Computed values

crystal	symmetry	case	method	volume per atom [A^3/atom]	measured
K2OsO4	P-62m	-	HSE06	16.4	-
Li5AuO4	C2/m	-	r²SCANh	10.0	-
SrRh2GeAs	I4mm	-	PBEsol	18.6	-
C4S4F6	P-1	-	r²SCAN+D4	16.5	-
LuSF	R-3m	-	PBE	18.7	volume = 18.72 Å³/atom (diffraction)
Zr2Cr3Ni	P63/mmc	no spin	r²SCAN+rVV10	14.5	-
KRh6Sn4	P-6m2	-	r2SCAN	18.5	-
Pb3S2I2	C2/m	-	rev-vdW-DF2	34.5	-